Calculated properties

formula; space group; case; functional; result; experiment
Ga1 Na1 O2; Pna21; -; r²SCAN; volume per atom 13.1 Å³ per atom; volume 13.12 Å³/atom (diffraction)
B8 Ti1 V5; P-4m2; -; r²SCAN; net magnetic moment μ 0.00 μB per atom; -
Tm3S4; C2/m; (31-1) surface; r²SCAN+rVV10; E_vac − EF 3.04 eV; -
Ta3B4; Immm; -; r²SCAN; bulk modulus K 309 GPa; -
CuMgHg2GaTe5; C2221; (051) surface; r²SCAN+rVV10; surface formation energy 0.39 J/m^2; -
O4 Se1 Si1(001) surface; P21; -; r²SCAN+rVV10; surface formation energy 0.31 J/m^2; -
Ba3 Cu6 Sb8 Th3; R3; temperature: 300, bands: hse06, carriers: holes, doping: 19; AMSET without the carriers' screening of phonons (r²SCAN's bands fitted to HSE06's, with spin-orbit coupling); "p-type Seebeck coefficient S (10¹⁹ cm⁻³, 300 K, AMSET) 365 uV/K; peak thermoelectric power factor (PF) for holes calculated with AMSET at 300 K 34.9 μW/(cm K²); p-type PF_max (AMSET, best axis, 300 K) 36.9 μW/(cm K²); best-to-worst-axis S²σ ratio at 300 K from AMSET, at the hole concentration that maximises the best-axis S²σ 1.1; peak p-type ZT at 300 K with an assumed lattice thermal conductivity 0.67"; -
SnO2; P42/mmc; -; HSE06; "calculated direct gap Eg^dir 2.38 eV; calculated SOC-corrected band gap 2.39 eV"; SnO2 (P42/mnm): band gap 3.6 eV (bulk)
Nb6V3O11; C2; -; r²SCAN+U; E_f -2.44 eV per atom; -
Al3 Cr1 N32 Zr24; Pm-3m; wavelength: 555, thickness: 200; r²SCAN, from the optical spectrum; free-carrier plasma energy 4.97 eV; -
B3 Li3 O12 Te2(110) surface; Ia-3d; -; r²SCAN; surface formation energy 1.39 J/m^2; -
N11 P6 Rb3; P4132; -; GGA-PBEsol; E_f -0.72 eV per atom; -